Cs2CoI5 [I4mm] was studied in HSE06, where its calculated least direct gap equals 0.46 eV.
LiNb3O8 [Cm] was studied in r2SCAN, where its calculated least direct gap equals 2.82 eV. Experiment gives LiNb3O8 (P21/c) a band gap of 3.76 eV (powder, diffuse reflectance).
Tl5PS4Cl2 [Amm2] was studied in r2SCAN+rVV10, where its nearest neighbours (P–S) equals 2.05 Å, its nearest neighbours (Tl–Cl) equals 3.05 Å and its nearest neighbours (Tl–S) equals 3.05 Å.
Within r2SCAN, Pt2CuAu6 [C2/m] is found to have a width of hyperbolic range of 0.00 eV and a mean interband ε2 from 800 to 2500 nm of 25.